compound	space group	case	functional	remark	result	measured
ZnSn2	Fm-3m	-	optB88-vdW	-	elastic constant C11 65.70 GPa; elastic constant C12 37.27 GPa; elastic constant C44 -5.88 GPa	-
CaLaAl2Si2	P-3m1	-	LAK	-	energy of formation -0.51 eV/atom	-
LaCoPoO6	P312	+1.5% biaxial strain in the (0001) plane	r2SCAN meta-GGA	-	lowest optical phonon at the zone centre (negative if imaginary) 114.6 cm⁻¹; mean electronic relative permittivity 6.074; long-wavelength refractive index (mean over directions) 2.465	-
Cd4SnSiO8	P2/m	-	DFT (PBEsol)	doubtful: the cell and its end members may not have kept one structure	energy of mixing from Cd2SnO4 and Cd2SiO4 in the Pbam structure 23.41 meV/atom	-
HgTe	P3221	-	DFT (PBEsol)	without LO-TO splitting	top optical phonon 165 cm-1	HgTe (zinc blende, F-43m): highest zone-centre phonon 116 cm⁻¹ (film, 1.5 K, resonant Raman scattering)
PtCu2	I4/mmm	-	r2SCAN meta-GGA	-	density of states within about 0.2 eV of the Fermi level 0.346 states/eV per atom; mean Fermi velocity 8.429 10⁵ m/s; Drude plasma energy (mean over directions) 7.244 eV; Drude plasma energy (in the basal plane) 7.473 eV; Drude plasma energy (along c) 6.762 eV; resistivity times mean free path, ρλ (mean over directions) 8.184 10⁻¹⁶ Ω m²	-
MgYGaO4	Imma	-	r2SCAN meta-GGA	-	lowest optical phonon at the zone centre (negative if imaginary) 69.95 cm⁻¹; mean lattice thermal conductivity at 300 K 6.924 W/(m K); mean lattice thermal conductivity at 300 K with a single isotope of each element 6.943 W/(m K)	-
MoPd4	R-3m	-	EAM (force field)	-	lowest optical phonon at the zone centre (negative if imaginary) 45.05 cm⁻¹	-
In2TiCl6	C2/m	-	HSE06 hybrid DFT	-	calculated smallest direct gap 2.136 eV	-
CdPb3S4	Pm-3m	-	HSE06 hybrid DFT	-	energy of formation -0.53 eV/atom	-
Sc3InS6	R3	-	DFT (PBEsol)	-	calculated band gap 1.33 eV	-
Ta2W4Mo	R-3m	+1.6% uniaxial strain along [0001], other dimensions held	r2SCAN meta-GGA	-	mean distance to the nearest neighbour 2.742 Å; shortest distance from Mo to its first shell of neighbours 2.764 Å; longest distance from Mo to its first shell of neighbours 2.802 Å	-
LiGaSSe	I212121	-	HSE06 hybrid DFT	-	lowest optical phonon at the zone centre (negative if imaginary) 91.49 cm⁻¹	-
Bi2TiO5	Cmc21	-	r2SCAN meta-GGA	-	energy of formation -2.07 eV/atom	-
Sr2SSe	P4/mmm	-	PBEsol on HSE06 bands+SOC	-	electron mobility at 300 K (mean over directions) 48.16 cm²/(V s); electron mobility at 300 K (in the basal plane) 49.65 cm²/(V s); electron mobility at 300 K (along c) 45.17 cm²/(V s); electron mobility at 300 K (in the strained plane, on average) 47.41 cm²/(V s); electron mobility at 300 K (normal to the strained plane) 49.65 cm²/(V s)	-
In2Ti2O7	C2/m	-3% equibiaxial strain in (001)	r2SCAN meta-GGA	without LO-TO splitting	top optical phonon 920 cm-1	-
HfZr3Ag2	P4mm	-	HSE06 hybrid DFT	-	bulk modulus 107 GPa	-
Ti2InC MAX phase	-	(10-10) in-plane biaxial strain of +3.6%, no out-of-plane cell relaxation	PET-OMat-S (machine-learned potential)	-	energy relative to the unstrained cell 32.94 meV/atom; mean in-plane stress, positive in tension 8.857 GPa	-
Ge2SnTeS3	Cm	-	DFT (PBEsol)	-	density of states within about 0.4 eV of the Fermi level 0.327 states/eV per atom; shear modulus (Hill average) 12.48 GPa; Young's modulus (Hill average) 33.27 GPa; highest zone-centre vibration of the computed cell 273.1 cm⁻¹; energy of mixing from Ge2SnTe4 and Ge2SnS4 in the C2/m structure 20.01 meV/atom; Poisson's ratio (Hill average) 0.333	-
Rb2SF4Br2	I4/mmm	-	SevenNet-l3i5 (machine-learned potential)	-	energy of formation -1.70 eV/atom	-
Mo6AlSn	Pm-3	-	LAK	-	density of states within about 0.4 eV of the Fermi level 0.503 states/eV per atom; energy of mixing from Mo3Sn and Mo3Al in the Pm-3n structure 3.668 meV/atom	-
KHg2AlS4	I222	-	r2SCAN meta-GGA	without LO-TO splitting	top optical phonon 433 cm-1	-
Ag2CdGeSe2Te2	C2	+0.5% [010] uniaxial strain	M06-SX	-	calculated band gap 0.86 eV	-
cubic V3Si	-	-3% [110] uniaxial strain	PET-MAD-S 1.6 (machine-learned potential)	-	volume 12.7 Å³/atom	unstrained V3Si (Pm-3n): volume 13.03 Å³/atom (diffraction)
BaLiCuSi	R3m	-	r2SCAN meta-GGA	-	volume 22.2 Å³/atom	-
CsLiSnBr4Cl2	C2	-1% equibiaxial strain in (001)	SG4	-	volume 35.4 Å³/atom	-
TaNb2VN4	Pmm2	-	PET-OMAD-S (machine-learned potential)	-	volume 10.1 Å³/atom	-
AgInGa4S4Se4	P-42m	[110], [001] shear strain component = +0.75%	r2SCAN meta-GGA	-	lowest optical phonon at the zone centre (negative if imaginary) 38.61 cm⁻¹	-
Cr2Ir	Cmcm	[100], [010] shear strain component = +2.25%	DFT (PBEsol)	-	calculated band gap 0.00 eV	-
SnSi5C6	C222	-	r2SCAN meta-GGA	-	mean electron mass 0.32 m_e	-
Zr2ZnGa5	Cmmm	-	HISS+SOC	-	calculated band gap 0.00 eV	-
CdTi2O5	Cmcm	-	HSEsol	-	calculated band gap 4.80 eV	-